First-principles data

r²SCAN predicts that SrHf(BO3)2 in R-3 has a formation energy of -3.20 eV/atom. HSE gives cubic InAs in F4̄3m a computed minimum direct band gap of 0.35 eV and a computed Eg^SOC of 0.22 eV. Experimentally, InAs (F-43m) has a band gap of 0.36 eV and a band gap of 0.42 eV (at 2 K, by photoluminescence, on a single crystal). r²SCAN predicts that Cd2Si2As3P in C2 has a computed minimum direct band gap of 1.36 eV. r²SCAN gives orthorhombic praseodymium gallium selenide (Pr₂GaSe) in Cmcm an incompressibility of 68 GPa. r²SCAN predicts that orthorhombic hafnium copper silicide (HfCuSi) in Pnma has a mean formation energy of a set of vacancies of 2.01 eV. r²SCAN gives RbTa(PO4)2 in C2/m a ρ of 3.98 g cm⁻³, an E_hull (compound itself excluded from the hull) of -17 meV per atom and a cohesive energy of 5.86 eV/atom. r²SCAN gives orthorhombic cesium copper zirconium selenide (CsCuZrSe₃) in Cmcm a formation energy of -1.34 eV/atom. r²SCAN gives tetragonal calcium copper silicide (CaCu₂Si₂) in I4/mmm an average volume per atom of 16.0 Å³/atom. In experiments on it, the volume is 16.32 Å³/atom (diffraction). r2SCAN+U gives RbMn4Se8 in R-3m (remark: the magnetic order is undecided) a maximum local magnetic moment of 3.95 Bohr magnetons, a saturation magnetization of 0.38 T, a magnitude of the spin polarization at the Fermi level of 100 % and an energetic preference for ferromagnetism over the lowest-lying alternative ordering of 0.0 meV per magnetic atom. r²SCAN gives Ba3Y(BO3)3 in R-3 an average volume per atom of 14.4 Å³/atom. When Ba3Y(BO3)3 (P63cm) is measured, the volume is 14.08 Å³/atom (diffraction). r2SCAN+U predicts that monoclinic zinc cobalt iron oxide (ZnCo₃Fe₈O₁₆) in Cm has a ρ of 5.27 g cm⁻³ and an E_hull (compound itself excluded from the hull) of 3 meV per atom. r2SCAN+rVV10, against HSE06's band edges gives an arsenic dopant on a tellurium site in rhombohedral ordered MgTe₀.₅Se₀.₅ in R3m a donor ionization energy ΔED from the conduction band edge of 2.44 eV, an acceptor ionization energy ΔEA from the valence band edge of 0.90 eV, a depth ΔE of the deepest defect level from the closer of Ec and Ev of 0.90 eV, a defect-related photoluminescence (PL) peak energy of 1.31 eV and a classical carrier capture barrier ΔEb of 1.04 eV. r²SCAN gives orthorhombic cesium cadmium gold sulfide (CsCdAuS₂) in Cmme an average volume per atom of 28.8 Å³/atom. When it is measured, the volume is 27.93 Å³/atom (diffraction). r²SCAN predicts that Rb2ZrTe3 in P21/c has a ρ of 4.49 g cm⁻³, an E_hull (compound itself excluded from the hull) of -20 meV per atom and a cohesive energy of 3.57 eV/atom. r2SCAN+rVV10 gives La4Ru in I41/amd an elongation ratio of the Wulff shape of 1, a flatness of the Wulff construction of 1.262, a mean surface energy of the equilibrium morphology of 0.85 J m-2, an energy of formation of a 5 nm nanocrystal of 0.022 eV/atom and a sphericity of the Wulff shape of 0.91. the study of adsorption in HSE06 (starting from r2SCAN's structures) gives the (100) surface of ScGaO3 in C2/m a HSE06 adsorption energy of F of 2.32 eV. r²SCAN predicts that tetragonal intermetallic Zr₅Hg₃ in I4/mcm has a magnetization M of 0.40 μ_B/atom. r2SCAN+U predicts that tetragonal copper cadmium chromium oxide (Cu₁₆Cd₇CrO₃₂) in I4̄ has a ρ of 6.70 g cm⁻³, an E_hull (compound itself excluded from the hull) of 58 meV per atom and a N(EF) of 0.11 per eV per atom. r²SCAN predicts that tetragonal Er₅P₄S in I4/m has an incompressibility of 98 GPa. r2SCAN+rVV10 predicts that Ca3AgAl3Ge2 in P-62m has an elongation ratio of the Wulff shape of 1.17, a flatness of the Wulff construction of 1, a Wulff area ratio A_{hkl}/A_total for the dominant form of 29 %, a mean surface energy of the equilibrium morphology of 1.16 J m-2, an energy of formation of a 5 nm nanocrystal of -0.367 eV/atom and a sphericity of the Wulff shape of 0.97. r2SCAN+rVV10 predicts that chalcopyrite CdSiAs₂ has a formation energy of -0.19 eV/atom. In experiments on it, the formation enthalpy is -74.5 kJ/mol. r²SCAN predicts that PbB4O7 in Pmn21 has a computed VBM–CBM gap of 4.80 eV. r2SCAN+U gives ZnFe2O4 in Imma a ρ of 5.38 g cm⁻³ and an E_hull (compound itself excluded from the hull) of 23 meV per atom. In the lab, ZnFe2O4 (franklinite, spinel, Fd-3m) shows a density of 5.3 g/cm³ (natural mineral, some Mn substitution, from specific gravity). PBEsol, harmonic gives L21 PrAu₂In a lowest Γ-point optical phonon frequency (PBEsol, negative if imaginary) of 67 cm⁻¹, a highest Γ-point phonon frequency without LO-TO splitting (PBEsol) of 128 cm⁻¹, a minimum phonon wavenumber over wave vectors that double the unit cell (DFT-PBEsol, negative when imaginary) of -8 cm⁻¹, a PBEsol minimum phonon frequency ω_min (negative if imaginary, otherwise set to 0) of -8 cm⁻¹ and an ω_max (PBEsol phonons) of 144 cm⁻¹. HSE gives triclinic silver bismuth gallium sulfide (AgBi₈Ga₁₆S₃₁) in P1 a computed VBM–CBM gap of 0.85 eV. r²SCAN predicts that trigonal intermetallic Tb₂Cd₇ in P3̄m1 has a ρ of 8.97 g cm⁻³, an E_hull (compound itself excluded from the hull) of 48 meV per atom and a N(EF) of 0.35 per eV per atom. r²SCAN predicts that rhombohedral strontium europium oxide (SrEuO₂) in R3̄m (remark: the magnetic order is undecided) has a magnetization M of 1.75 μ_B/atom. r2SCAN+rVV10 gives Ti₂ZnN MAX phase a magnetization M of 0.00 μ_B/atom. r²SCAN predicts that tetragonal intermetallic YPd₈Cu₄ in I4/mmm has a magnetization M of 0.00 μ_B/atom. r2SCAN+rVV10 predicts that a neutral missing tellurium atom in monoclinic ordered GeTe₀.₅Se₀.₅ in Pm (at the Te-rich extreme) has a defect formation energy of 2.07 eV. r2SCAN+rVV10 predicts that CsGaSe2-mC16 in C2/c has an average volume per atom of 33.3 Å³/atom. revTPSS gives YGe64 in P-43m a formation energy of 0.03 eV/atom.